{"compound": "LiKPb2Cl6", "space_group": "R3", "method": "PBEsol", "calculated band gap E_g [eV]": 3.36}
{"compound": "Ta3N5", "space_group": "Cmcm", "method": "r²SCAN", "average electron effective mass [m_e]": 0.45}
{"compound": "Ga2Mn2S5", "space_group": "P-3m1, #164", "system": "non-spin-polarized", "method": "rev-vdW-DF2", "DOS within ~0.4 eV of E_F [states/eV per atom]": 0.585, "total energy relative to the ferromagnetically initialized calculation [meV per Mn atom]": 591.9}
{"compound": "GaB2NP2", "space_group": "P3m1, #156", "method": "HSE06", "calculated lowest direct band-gap energy E_dir [eV]": 1.945, "harmonic average of the effective mass of holes over crystal directions [m_e]": 0.362, "G_VRH [GPa]": 141.9, "VRH Young's modulus [GPa]": 334.7, "single-crystal elastic constant C11 [GPa]": 388.6, "single-crystal elastic constant C12 [GPa]": 70.66}
{"compound": "Hg2Zn3SSe4", "space_group": "R3m", "method": "HSE06", "formation enthalpy [eV per atom]": -0.62}
{"compound": "alpha-Mg2C3", "system": "under 12 GPa", "method": "HSE06+BSE", "E_b^exc of the direct-exciton ground state [eV]": 0.675, "reflectance at 589 nm [%]": 19.28, "589 nm refractive index": 2.566}
{"compound": "Ag4CuIn3", "space_group": "P2/m", "method": "v2-sregTM", "DOS within ~0.2 eV of E_F [states/eV per atom]": 0.261}
{"compound": "C6H4F4Br2Bi2", "space_group": "P-1, #2", "method": "LDA", "harmonic average of the effective mass of holes over crystal directions [m_e]": 1.190}
{"compound": "stannite SnCdCu2Te4", "system": "+1% uniaxial strain parallel to [110]", "method": "r²SCAN", "volume [A^3/atom]": 30.4}
{"compound": "N", "space_group": "Cmcm, #63", "system": "under 3 GPa", "method": "rev-vdW-DF2", "harmonic average of the effective mass of holes over crystal directions [m_e]": 3.273}
{"compound": "CS2", "space_group": "P4_2/mnm, #136", "system": "under 1.5 GPa", "method": "HSE06+D3(BJ)", "calculated lowest direct band-gap energy E_dir [eV]": 3.428, "enthalpy difference with respect to the Pnma structure [meV atom⁻¹]": 17.44}
{"compound": "SeO3", "space_group": "P-42_1c, #114", "system": "under 4 GPa", "method": "LAK", "calculated band gap E_g [eV]": 3.13}
{"compound": "C8H14O4", "space_group": "P1, #1", "system": "+1% isotropic strain within the (010) plane", "method": "rVV10", "ΔE vs. the undeformed cell [meV atom⁻¹]": 0.068, "mean in-plane stress (negative in compression) [GPa]": 0.178}
{"compound": "PbMn2STe2", "space_group": "Imm2", "method": "PBEsol", "remark": "not the ground state", "largest single-site spin moment (m_max) [μ_B]": 4.213}
{"compound": "Ag2InSb", "space_group": "P4/mmm, #123", "method": "WC", "DOS within ~0.2 eV of E_F [states/eV per atom]": 0.462, "⟨v_F⟩ [10⁵ m/s]": 8.751}
{"compound": "Tl3AsS3", "space_group": "R3m", "system": "-1.6% biaxial strain in the (0001) plane", "method": "GW (G₀W₀@PBE)", "calculated lowest direct band-gap energy E_dir [eV]": 1.283}
{"compound": "ZrTeS4", "space_group": "P2/m, #10", "method": "rev-vdW-DF2", "formation enthalpy [eV per atom]": -0.87}
{"compound": "PdBr2", "space_group": "Pa-3", "method": "LDA", "volume [A^3/atom]": 21.1, "experimental value": "PdBr2 (C2/c): volume = 27.39 Å³/atom (diffraction)"}
{"compound": "Os2LuGe2", "space_group": "I4/mmm, #139", "method": "r²SCAN", "formation enthalpy [eV per atom]": -0.37}
{"compound": "CrSnInF6", "space_group": "P3, #143", "method": "r²SCAN+rVV10", "remark": "doubtful", "single-crystal elastic constant C33 [GPa]": 19.70, "single-crystal elastic constant C44 [GPa]": 16.27, "largest single-site spin moment (m_max) [μ_B]": 2.530, "Poisson's ratio (Voigt–Reuss–Hill average)": 0.268}
{"compound": "L12 GaFe3", "system": "+1.5% axial strain along [111] at fixed cross-section", "method": "HISS", "calculated band gap E_g [eV]": 0.00}
{"compound": "InFeMnV", "space_group": "F-43m, #216", "method": "WC", "remark": "doubtful", "net magnetization [Bohr magnetons per atom]": 0.24}
{"compound": "Au2GaPb2", "space_group": "Cmc21", "method": "PBEsol", "formation enthalpy [eV per atom]": -0.04}
{"compound": "Hf5Se4", "space_group": "I4/m, #87", "system": "in the unit cell of Hf5Te4", "method": "PBEsol", "DOS within ~0.2 eV of E_F [states/eV per atom]": 0.646}